Q: What does r2SCAN give for Co3 Hf2 Mn1 (space group R-3m) (remark: doubtful)?
A: The single-crystal elastic constant C44 is 66.37 GPa, the element-resolved orbital moment for the most magnetic element is 0.003 Bohr magnetons, the Hill-averaged Poisson ratio is 0.292, the isotropic aggregate VP is 4.782 km s⁻¹, the isotropic aggregate VS is 2.591 km s⁻¹ and the Debye characteristic temperature from elastic data is 356.7 K.

Task: estimate the r2SCAN result for O9 Pb2 Sn1 Zr3 (space group P4/mmm).
Answer: mean atomic volume 14.4 A^3/atom

Q: What does N12 give for Cu2 Ir1 (space group Cmcm)?
A: The DOS near EF (about ±0.2 eV) is 0.814 states/eV per atom.

Task: estimate the rSCAN result for Heusler TiCo2Sn (space group Fm-3m).
Answer: DOS near EF (about ±0.2 eV) 0.218 states/eV per atom, mean Fermi velocity ⟨vF⟩ 4.399 10⁵ m/s, spin polarization near the Fermi level 99.47 % and max. atomic spin moment ms 1.198 Bohr magnetons
Measurements on it find an ordered moment of 1.03 μB (for Co, Moment per Co).

Q: What does r2SCAN give for Ag1 Au15 Sn4 (space group P4/mmm) (in the unit cell of Pd15AgSn4)?
A: The DOS near EF (about ±0.4 eV) is 0.298 states/eV per atom.

Q: What does HSE06 give for Ag1 Cu1 Sn1 Te4 Zn1 (space group Aem2) (remark: doubtful: it includes the strain energy of another functional's geometry)?
A: The ΔE relative to the I-4 configuration is 27.64 meV per atom.

Q: What does HSE06+D3(BJ) give for C17H10N5O8S4 (space group P-1) (remark: doubtful)?
A: The directionally averaged hole effective mass (harmonic mean) is 2.699 m_0.

Q: What does PBEsol give for In5BP6 (space group C2/m)?
A: The DOS near EF (about ±0.4 eV) is 0.342 states/eV per atom.

Q: What does r²SCAN+rVV10 give for Bi1 O6 Sc2 Ti1 (space group R3)?
A: The calculated band gap Eg is 0.57 eV.

Task: estimate the HSE06+D3 result for pentaerythritol (C5H12O4) (pressure: 8 GPa).
Answer: calculated smallest direct gap 7.311 eV and directionally averaged hole effective mass (harmonic mean) 1.779 m_0

Q: What does PBEsol give for Mo1 Ni1 Ru5 Ti1 (space group Pmm2) (in the unit cell of TiMoNiAl5)?
A: The reflectivity R(λ = 589 nm) is 69.73 %, the 589 nm refractive index is 3.805, the Im(ñ) at 589 nm is 5.216, the 193 nm refractive index is 0.690 and the Im(ñ) at 193 nm is 2.427.

Q: What does rev-vdW-DF2 give for Ga1 In2 Se2 Te1 (space group Cm) (uniaxial [100] strain of -2%)?
A: The elastic strain energy is 2.079 meV per atom and the uniaxial stress σ (positive in tension) is -1.072 GPa.